CuCo2MnGe2 (P-3m1, No. 164), +6.75% shear deformation between [1-100] and [0001] / GGA-PBEsol / density of states N(E) averaged over approximately EF ± 0.2 eV: 0.787 states/eV per atom / spin polarisation near the Fermi level: -17.56 % / highest spin moment of any atom: 2.807 μ_B / E_strain: 5.569 meV/atom / shear stress: 2.326 GPa
L12 Pt3In / r²SCAN+rVV10 / density of states N(E) averaged over approximately EF ± 0.2 eV: 0.744 states/eV per atom / mean magnitude of the group velocity on the Fermi surface: 4.022 10⁵ m/s
CdCoO2 (R-3m, No. 166) / LDA (VWN) (remark: doubtful: the average over energy may be far from the value at the Fermi level itself, and can even change the other way) / density of states N(E) averaged over approximately EF ± 0.2 eV: 0.954 states/eV per atom
Zr2HfN3 (P-3m1) / GGA-PBEsol / density of states N(E) averaged over approximately EF ± 0.2 eV: 0.301 states/eV per atom / GH: 164.6 GPa / aggregate Young's modulus Y (VRH): 411.3 GPa / stiffness matrix element C11: 481.4 GPa / stiffness matrix element C12: 150.2 GPa / stiffness matrix element C13: 189.7 GPa
NbFeCoSi (F-43m, No. 216), uniaxial strain ∥ [110]: +3% / GGA-PBE / density of states N(E) averaged over approximately EF ± 0.2 eV: 0.305 states/eV per atom / mean magnitude of the group velocity on the Fermi surface: 2.556 10⁵ m/s / spin polarisation near the Fermi level: 87.16 % / highest spin moment of any atom: 1.121 μ_B
Sb (elemental antimony) (Pm-3m, No. 221) / optB88-vdW (remark: doubtful) / density of states N(E) averaged over approximately EF ± 0.2 eV: 0.535 states/eV per atom
PdPtAu2 (P-6m2, No. 187) / r²SCAN / density of states N(E) averaged over approximately EF ± 0.2 eV: 0.506 states/eV per atom / mean magnitude of the group velocity on the Fermi surface: 6.810 10⁵ m/s
AgInBi2 (Immm, No. 71) / RPBE / density of states N(E) averaged over approximately EF ± 0.2 eV: 0.481 states/eV per atom / mean magnitude of the group velocity on the Fermi surface: 8.135 10⁵ m/s
Ag5CuSn2 (Pmm2, No. 25), (001) plane strained biaxially by -3% / GGA-PBEsol / density of states N(E) averaged over approximately EF ± 0.2 eV: 0.275 states/eV per atom / mean in-plane stress (negative in compression): -3.530 GPa
La2RuAlO6 (P4/mmm, No. 123), under 6 GPa pressure / RPBE / density of states N(E) averaged over approximately EF ± 0.2 eV: 0.346 states/eV per atom
CaMnSe3 (I4/m) / GGA-PBE (remark: not the ground state; doubtful: the cell's symmetry or starting geometry may have kept it from a lower structure) / density of states N(E) averaged over approximately EF ± 0.2 eV: 0.324 states/eV per atom / highest spin moment of any atom: 2.965 μ_B
Ag3Cu3In2 (Pmm2, No. 25) / GGA-PBE / density of states N(E) averaged over approximately EF ± 0.2 eV: 0.337 states/eV per atom
TaMoCSn (Pmm2, No. 25), at the lattice parameters of GeMoCSn / LDA / density of states N(E) averaged over approximately EF ± 0.2 eV: 0.891 states/eV per atom / mean magnitude of the group velocity on the Fermi surface: 2.939 10⁵ m/s
CuAlTe2 (copper aluminium ditelluride) (Amm2, No. 38) / LDA / density of states N(E) averaged over approximately EF ± 0.2 eV: 0.233 states/eV per atom / mean magnitude of the group velocity on the Fermi surface: 8.906 10⁵ m/s
SnSi6C3 (Cm, No. 8), +5.4% shear deformation between [100] and [010] / r²SCAN / density of states N(E) averaged over approximately EF ± 0.2 eV: 0.205 states/eV per atom / E_strain: 8.038 meV/atom / shear stress: 3.404 GPa
KScPb2O6 (Amm2), at 10 GPa / GGA-PBE / density of states N(E) averaged over approximately EF ± 0.2 eV: 0.030 states/eV per atom
simple cubic elemental bismuth (Pm-3m, No. 221) / LDA / density of states N(E) averaged over approximately EF ± 0.2 eV: 0.521 states/eV per atom / mean magnitude of the group velocity on the Fermi surface: 17.47 10⁵ m/s
TiPd2Zn (Fm-3m) / GGA-PBEsol / density of states N(E) averaged over approximately EF ± 0.2 eV: 0.775 states/eV per atom / mean magnitude of the group velocity on the Fermi surface: 3.621 10⁵ m/s
WNbMo2 (C2/m, No. 12) / revTPSS / density of states N(E) averaged over approximately EF ± 0.2 eV: 0.439 states/eV per atom / mean magnitude of the group velocity on the Fermi surface: 7.522 10⁵ m/s
MnFe5 (P-3m1), +1.5% biaxial strain in the (0001) plane / GGA-PBEsol / density of states N(E) averaged over approximately EF ± 0.2 eV: 1.079 states/eV per atom / spin polarisation near the Fermi level: 46.41 % / highest spin moment of any atom: 2.128 μ_B / mean in-plane stress (negative in compression): 7.002 GPa
Y2AuCuSb4 (P-4m2, No. 115), (001) plane strained biaxially by +3% / optB88-vdW / density of states N(E) averaged over approximately EF ± 0.2 eV: 0.331 states/eV per atom
MnFePd6 (Fm-3m, No. 225), at the lattice parameters of MnFeNi6 / AM05 / density of states N(E) averaged over approximately EF ± 0.2 eV: 0.771 states/eV per atom / spin polarisation near the Fermi level: -1.09 % / highest spin moment of any atom: 3.287 μ_B
Li3In (Fm-3m, No. 225) / PBE+D3 / density of states N(E) averaged over approximately EF ± 0.2 eV: 0.389 states/eV per atom / mean magnitude of the group velocity on the Fermi surface: 8.690 10⁵ m/s / GH: 14.75 GPa / aggregate Young's modulus Y (VRH): 36.88 GPa / stiffness matrix element C11: 31.79 GPa / stiffness matrix element C12: 20.93 GPa
PtPdGeSi (Pm, No. 6), uniaxial strain ∥ [100]: +2.4% / LDA / density of states N(E) averaged over approximately EF ± 0.2 eV: 0.282 states/eV per atom
Mn3InC (Pm-3m, No. 221), at the lattice parameters of Ti3InC / GGA-PBE / density of states N(E) averaged over approximately EF ± 0.2 eV: 0.642 states/eV per atom / spin polarisation near the Fermi level: -44.60 % / highest spin moment of any atom: 3.005 μ_B
PbWSe4 (P2/m, No. 10) / rev-vdW-DF2 / density of states N(E) averaged over approximately EF ± 0.2 eV: 0.349 states/eV per atom
HgIn (R-3m, No. 166) / GGA-PBE / density of states N(E) averaged over approximately EF ± 0.2 eV: 0.439 states/eV per atom / mean magnitude of the group velocity on the Fermi surface: 11.86 10⁵ m/s
V4Zn5 (I4/mmm) / rVV10 / density of states N(E) averaged over approximately EF ± 0.2 eV: 0.685 states/eV per atom
Fe (Fm-3m) / r²SCAN (remark: doubtful) / density of states N(E) averaged over approximately EF ± 0.2 eV: 1.597 states/eV per atom / mean magnitude of the group velocity on the Fermi surface: 3.784 10⁵ m/s / GH: 185.5 GPa / aggregate Young's modulus Y (VRH): 465.1 GPa / stiffness matrix element C11: 456.2 GPa / stiffness matrix element C12: 243.9 GPa [observed: Fe (Im-3m): shear modulus = 82 GPa (polycrystal, electrolytic); Fe (bcc, Im-3m): Young's modulus = 211.4 GPa]
SnPb3CGe3 (Cm, No. 8) / SCAN (remark: doubtful) / density of states N(E) averaged over approximately EF ± 0.2 eV: 0.131 states/eV per atom
VPd3 (Pm-3m) / GGA-PBEsol / density of states N(E) averaged over approximately EF ± 0.2 eV: 1.139 states/eV per atom / mean magnitude of the group velocity on the Fermi surface: 2.257 10⁵ m/s / spin polarisation near the Fermi level: 90.25 % / GH: 97.69 GPa / aggregate Young's modulus Y (VRH): 254.1 GPa / stiffness matrix element C11: 300.1 GPa [observed: VPd3 (I4/mmm): shear modulus = 75.5 GPa (ultrasonic sound velocities at 10 MHz)]
C15 TaV2, (001) plane strained biaxially by -1.5% / vdW-DF2 / density of states N(E) averaged over approximately EF ± 0.2 eV: 1.180 states/eV per atom